DFT results

According to r2SCAN+U, triclinic CrNb15Ni8O48 (P1) has a volume of 11.1 Å³/atom.

According to phonons alone in PBEsol, at 300 K, cubic Be2Mo (Fd-3m) has a mean free path of electrons at 300 K of 15.0 nm.

At the GGA-PBEsol level, the (11-20) trigonal C2PbSi surface (P3m1) shows a work function of 4.77 eV.

At the r²SCAN level, orthorhombic B2HNi2W2 (Amm2) (non-spin-polarized) shows a formation energy of -0.18 eV/atom.

According to r²SCAN, Ca2Ta5C6 (R-3m) has a density of 10.18 g/cm³, a cohesive energy of 7.39 eV/atom and a states at Fermi level of 0.305 per eV per atom.

Experiment gives Cu3PSe4 (Pmn21) a band gap of 1.35 eV (optical band gap). According to HSE, orthorhombic copper selenophosphate (Pmn2_1) has a computed least direct gap of 1.07 eV.

At the r²SCAN level, the (101) orthorhombic RhSb surface (Pnma) shows a surface energy of 0.97 J/m2.

According to r2SCAN+rVV10, hexagonal BaBi5Ti3 (P6/mmm) has a formation energy of -0.47 eV/atom.

At the r²SCAN level, the (131) orthorhombic Cu2SiSr surface (Cmcm) shows a surface energy of 0.89 J/m2.

According to r²SCAN, trigonal Ni5O15Sb4 (P-3) has a bulk modulus of 172 GPa.

At the r2SCAN+rVV10 level, the (10-13) hexagonal Na2NbTaTe4 surface (P-6m2) (remark: may be polar) shows a surface energy of 0.65 J/m2.

At the r2SCAN+rVV10 level, orthorhombic Br4PbRb2 (Pbca) shows a density of 4.25 g/cm³, an energy above competing phases of 39 meV/atom and a cohesive energy of 3.10 eV/atom.